{"formula": "MnIrFe₄Si₂", "sg": "No. 115", "xc": "r2SCAN", "remark": "doubtful", "volume per atom [Å³/atom]": 11.8}
{"formula": "RuNi5Si6", "sg": "Pmm2", "xc": "PBEsol", "volume per atom [Å³/atom]": 11.6}
{"formula": "AlPd₇", "sg": "No. 139", "case": "+1.6% biaxial strain parallel to (001)", "xc": "PBEsol", "volume per atom [Å³/atom]": 14.5}
{"formula": "SiC", "sg": "No. 58", "xc": "GFN1-xTB (tight binding)", "volume per atom [Å³/atom]": 11.6, "experimental value": "SiC (R3m): volume 10.36 Å³/atom (diffraction)"}
{"formula": "Ta2Nb2Ru5Co", "sg": "P-1", "xc": "r2SCAN", "volume per atom [Å³/atom]": 15.0}
{"formula": "SnCuAgY", "sg": "No. 216", "xc": "LDA", "volume per atom [Å³/atom]": 18.4}
{"formula": "Pd₁₂Mn₃Mo", "sg": "No. 123", "case": "under 1.5 GPa pressure", "xc": "PBEsol", "volume per atom [Å³/atom]": 14.3}
{"formula": "GaOsO₄", "sg": "No. 14", "case": "+0.5% biaxial strain parallel to (100)", "xc": "r2SCAN", "volume per atom [Å³/atom]": 10.5}
{"formula": "In₅As₃S₃", "sg": "No. 25", "case": "+3.6% biaxial strain parallel to (010)", "xc": "PBEsol", "volume per atom [Å³/atom]": 29.8}
{"formula": "NiCo₈Ir₂", "sg": "No. 12", "xc": "r2SCAN", "volume per atom [Å³/atom]": 11.6}
{"formula": "Ga₂CaTe₄", "sg": "No. 111", "xc": "r2SCAN", "volume per atom [Å³/atom]": 37.0}
{"formula": "AlNi₅Re", "sg": "No. 123", "xc": "HSE06", "volume per atom [Å³/atom]": 12.2}